First-principles data

| Crystal | Symmetry | System | experiment | Method | Result |
|---|---|---|---|---|---|
| PbTi3O7 | P2_1/m | - | - | DD-r2SCANH with spin-orbit coupling | calculated energy gap 3.8 eV |
| NaCl-type BaSe | - | - | volume 35.94 Å³/atom (diffraction) | r2SCAN+rVV10 | mean atomic volume 36 Å^3/atom |
| Lu2Zr4O11 | Cm | - | - | HSE | calculated energy gap 5.6 eV |
| Li2ZnSiS4 | Pc | no spin | - | r2SCAN+rVV10 | ΔHf -1.2 eV/atom |
| MoB2S4 | R3m | temperature: 300 | - | r2SCAN+rVV10 | fractional four-phonon contribution to the inverse lifetime of heat-carrying phonons at 300 K from Boltzmann transport theory at the r2SCAN level 2.0 %; MFP below which phonons contribute 50% of κ_lat at 300 K (r²SCAN, BTE) 165.2 nm |
| SnWO4 | Pnna | - | - | derived from AMSET without the carriers' screening of phonons (r2SCAN's bands fitted to HSE06's, with spin-orbit coupling), and from the phonons' Boltzmann equation (r2SCAN) | ZT_max (p-type, T = 600 K, κph scaled from 300 K) 0.18 |
| FrNb3O8 | P2_1/m | temperature: 300 | - | Boltzmann equation in r2SCAN | average κL (r2SCAN, 300 K) 1.23 W m-1 K-1; 300 K lattice thermal conductivity (LTC) in the lowest-κ direction from r2SCAN Boltzmann transport calculations 0.59 W m-1 K-1; κL,max/κL,min at 300 K (r2SCAN, BTE) 2.98; mean relative phonon linewidth at 300 K (BTE, r2SCAN) 3.14 %; fraction of the phonon thermal conductivity carried by interband tunneling at 300 K (r2SCAN BTE) 20.86 % |
| Li3Mn4CoNi4Ge4 | P-43m | - | - | r²SCAN | mean atomic volume 12 Å^3/atom |
| GaAlS3 | Cc | - | - | r²SCAN | bulk modulus K 37 GPa |
| BaZn(BO3)F | P-6 | - | - | r²SCAN | r2SCAN-calculated ε_inf 2.90 |
| Mn2NiAl2B2 | Cmmm | - | - | r²SCAN | mean atomic volume 10 Å^3/atom |
| Nb5C4N | C2/m | - | - | r²SCAN | bulk modulus K 307 GPa |
| AgZnAuSiTe4 | I-4 | - | - | r²SCAN | bulk modulus K 51 GPa |
| Al2Si2O7 | C2/c | - | Al2Si2O7 (metakaolinite): density 2.6 g/cm³ (298 K) | r²SCAN | crystallographic density Dx 3.19 g cm⁻³; decomposition energy ΔEd (compound minus competing phases) 8 meV/atom; E_coh 6.46 eV/atom |
| PtZrO4 | Cmmm | - | - | r²SCAN | magnetization M 0.0 μB/atom |
| Cs3Al3OSe4S | P-1 | - | - | r²SCAN | ΔHf -1.6 eV/atom |
| LuPd3Se4 | Pm-3n | - | - | r²SCAN | bulk modulus K 100 GPa |
| CdZnGa2 | P4_2/mnm | - | - | r²SCAN | second-highest principal plasma energy divided by the highest 0.78; α_sol (flat surface) 22 %; light transmittance τv of a layer of thickness 10 nm under daylight illumination 11 %; plasmonic quality factor −ε1/ε2 at 532 nm 0.95; reflectance (532 nm) 77 %; absolute reflectance anisotropy between polarizations at 532 nm 4 points |
| SrCoRhO4 | Pnma | - | - | r²SCAN | bulk modulus K 192 GPa |
| Sb4TeSe5 | R3m | - | - | r2SCAN+rVV10 | magnetization M 0.0 μB/atom |
| (101) YAlO surface | P4/nmm | - | - | r²SCAN | vacuum work function 2.6 eV |
| BaSnGe | Pnma | no spin | - | r²SCAN | crystallographic density Dx 5.24 g cm⁻³; E_coh 3.63 eV/atom |
| K7Th6F31 | R3 | - | - | r²SCAN | magnetization M 0.0 μB/atom |
| (110) Sb4As3Se surface | Pm | - | - | r2SCAN+rVV10 | surface energy γ 0.4 J m-2 |
| ScAl2C2 | P-3m1 | - | - | r2SCAN+D4 | ΔHf -0.5 eV/atom |
| MgGe4S2 | P2/m | - | - | HSE06+D3 | calculated direct band gap 0.87 eV; crystallographic density Dx 4.03 g cm⁻³; decomposition energy ΔEd (compound minus competing phases) 124 meV/atom |
| Be6Al | R-3 | - | - | a learned potential, harmonic, on a structure that the potential relaxed and DFT didn't | MLIP-predicted lowest ω_opt(Γ) (< 0 if imaginary) 208 cm-1; ML-potential frequency of the top Gamma-point phonon excluding the LO shift 616 cm-1; minimum phonon frequency over cell-doubling q-points with a machine-learned interatomic potential (negative values denote imaginary frequencies) -55 cm-1; most negative phonon frequency (MLIP, 0 if no imaginary modes) -95 cm-1; upper limit of the phonon spectrum predicted by an ML potential 641 cm-1 |
| LuB3O6 | Cc | - | - | G0W0 with spin-orbit coupling | calculated energy gap 8.2 eV |
| KMg2BiSe | Cmcm | - | - | r2SCAN+rVV10 | mean atomic volume 30 Å^3/atom |
| K2NiF4-type Rb2CdCl4 | - | - | - | HSE | calculated direct band gap 5.07 eV; calculated Eg (with SOC) 4.56 eV |
| Cs4Mg3Cl2F8 | Cmce | - | - | r²SCAN | crystallographic density Dx 3.93 g cm⁻³; decomposition energy ΔEd (compound minus competing phases) 50 meV/atom; E_coh 4.25 eV/atom |
| Cu3AsS3 | P2_13 | - | - | r²SCAN | modulus of rigidity (G) 15 GPa; modulus of elasticity in tension 41 GPa |